Simulation summary

Task: estimate the PET-OMat-S (machine-learned potential) result for Ruddlesden-Popper Ba2SnO4 (I4/mmm) (+3% biaxial strain in the (001) plane) (remark: without LO-TO splitting).
Answer: highest Γ-point phonon frequency 516 1/cm

Task: estimate the PBE result for scandium indium yttrium nitride (Sc2In3YN6) (Cm).
Answer: conduction-band effective mass 0.20 m_0

Task: estimate the PBE+U result for barium strontium titanium oxide (BaSrTi2O6) (Pm) (at 4 GPa) (remark: doubtful).
Answer: atomic volume 12.5 Å³ per atom

Q: What does MACE-MPA-0 (machine-learned potential) give for scandium bismuth oxide (ScBiO3) (R32)?
A: The atomic volume is 14.4 Å³ per atom.
Measurements on ScBiO3 (C2) find a volume of 13.73 Å³/atom (diffraction).

Task: estimate the Stillinger-Weber (force field) result for an ultrathin sheet of tungsten telluride (WTe2) (+2% biaxial strain in its plane) (remark: without LO-TO splitting).
Answer: highest Γ-point phonon frequency 264 1/cm

Q: What does GFN1-xTB (tight binding) give for SnGe6Si (P3m1) (+3% uniaxial strain along [0001])?
A: The computed VBM–CBM gap is 0.00 eV.

Task: estimate the PBE result for a sheet of Hf2ZrS4Se2.
Answer: VBM depth below vacuum 6.01 eV

Task: estimate the LDA result for an ultrathin sheet of Ti4SeS7 (+1.5% uniaxial strain along a shortest lattice vector).
Answer: work function φ 5.79 eV

Task: estimate the SCAN result for strontium chromium arsenide (SrCr2As2) (I4/mmm).
Answer: density of states within about 0.2 eV of the Fermi energy 0.592 states/eV per atom and largest single-site spin moment (m_max) 3.230 Bohr magnetons
Experiment gives SrCr2As2 (I4/mmm) an ordered moment of 1.9 μB (for Cr, give or take 0.1, at 12 K, by neutron diffraction, on a polycrystal).

Q: What does PBE give for In3AlSb3As (R3m)?
A: The lowest zone-center optical phonon frequency (negative if imaginary) is 39.88 1/cm.

Q: What does SevenNet-l3i5 (machine-learned potential) give for lanthanum bismuth antimonide (La4BiSb) (Cmcm)?
A: The compression modulus is 51 GPa.

Q: What does PBE give for Ba3CdTa2O9 (P-3m1) (-0.75% biaxial strain in the (0001) plane)?
A: The atomic volume is 14.9 Å³ per atom.

Q: What does LDA give for Zn2SeTe (P3m1)?
A: The lowest zone-center optical phonon frequency (negative if imaginary) is 43.72 1/cm.

Q: What does PBE give for copper zinc aluminum arsenide (CuZnAlAs2) (Pmmm)?
A: The atomic volume is 20.1 Å³ per atom.

Q: What does PBE+D3 give for trigonal Se (P3221) (at 4 GPa)?
A: The atomic volume is 23.3 Å³ per atom.
As measured, Se (P3121) at ambient pressure has a volume of 26.10 Å³/atom (diffraction).

Task: estimate the PBE result for calcium sulfide (CaS2) (I4/mmm).
Answer: computed lowest direct band-gap energy E_dir 1.582 eV

Q: What does PBE give for an ultrathin sheet of tin telluride (SnTe2)?
A: The work function φ is 5.13 eV.

Q: What does HSE06@PBE give for indium aluminum arsenide (InAl2As3) (Cm)?
A: The computed lowest direct band-gap energy E_dir is 1.827 eV.

Task: estimate the PBE0 result for copper gallium aluminum oxide (Cu2GaAlO4) (P-3m1) (-0.5% uniaxial strain along [11-20]).
Answer: computed VBM–CBM gap 3.63 eV
When unstrained CuAl0.5Ga0.5O2 (alloy, R-3m) is measured, the band gap is 2.84 eV (optical absorption).

Q: What does PBE give for MgZn2O3 (P3m1) (at 12 GPa)?
A: The conduction-band effective mass is 0.23 m_0.

Task: estimate the PBEsol result for GeTaCSn (P3m1) (at 6 GPa).
Answer: density of states within about 0.2 eV of the Fermi energy 0.636 states/eV per atom

Task: estimate the PBEsol result for alpha-Sn (Fd-3m).
Answer: density of states within about 0.2 eV of the Fermi energy 0.065 states/eV per atom

Q: What does rev-vdW-DF2 give for Mo4SeTe7 (Pm) (remark: doubtful)?
A: The harmonic average of the effective mass of holes over crystal directions is 2.039 m_0.

Q: What does PET-OMat-S+D3(BJ) (machine-learned potential) give for tetragonal ZrO2?
A: The G_VRH is 74.81 GPa, the E_Hill is 197.2 GPa, the C11 is 364.6 GPa, the C12 is 212.7 GPa, the C13 is 60.43 GPa and the C33 is 286.0 GPa.
When it is measured, the Young's modulus is 200 GPa (tetragonal, ceramic). When ZrO2 (baddeleyite, P21/c) is measured, the shear modulus is 97 GPa.

Task: estimate the PET-MAD-S 1.6 (machine-learned potential) result for HfScW2Mo2 intermetallic (Imm2) (remark: without LO-TO splitting).
Answer: highest Γ-point phonon frequency 306 1/cm

Q: What does PBE give for magnesium zinc oxide (MgZnO2) (Cm) (+1% uniaxial strain along [100])?
A: The a-axis length is 11.99 angstrom, the length of lattice vector b is 3.292 angstrom, the length of lattice vector c is 7.723 angstrom, the mass per unit volume is 4.104 g/cm^3, the avg. NN distance rNN is 1.992 angstrom and the distance from zinc to the closest atom in its first coordination shell is 1.993 angstrom.

Task: estimate the PBEsol result for GeSiO4 (P21).
Answer: a-axis length 4.999 angstrom, length of lattice vector b 5.038 angstrom, length of lattice vector c 7.037 angstrom, mass per unit volume 3.087 g/cm^3, lattice angle β of the conventional cell 90.21 ° and distance from silicon to the closest atom in its first coordination shell 1.619 angstrom

Task: estimate the r2SCAN+D3(BJ) result for Ge2O3H2 (R-3).
Answer: atomic volume 12.9 Å³ per atom

Q: What does SevenNet-0 (machine-learned potential) give for Ti4TeO3 (P-6m2)?
A: The C44 is 42.38 GPa, the Hill-averaged Poisson ratio is 0.423, the polycrystalline longitudinal elastic wave velocity vl is 5.707 km s⁻¹, the S-wave velocity of the polycrystalline material is 2.086 km s⁻¹ and the θD from elastic constants is 303.8 K.

Q: What does PBE give for an ultrathin sheet of zirconium telluride (ZrTe2) (+0.5% uniaxial strain along a shortest lattice vector)?
A: The avg. NN distance rNN is 2.910 angstrom, the thickness between the outermost atoms is 3.598 angstrom, the distance from tellurium to the closest atom in its first coordination shell is 2.910 angstrom, the distance from Te to its farthest first-shell neighbor is 2.913 angstrom and the resulting in-plane strain in the transverse direction is -0.075 %.

Task: estimate the LAK result for Pb3ZrTi2O9 (Cmmm) (remark: doubtful: it includes the strain energy of another functional's geometry).
Answer: ΔHf -2.70 eV per atom

Task: estimate the PBE result for CdB2CSn (Ima2) (at 9 GPa).
Answer: density of states within about 0.2 eV of the Fermi energy 0.329 states/eV per atom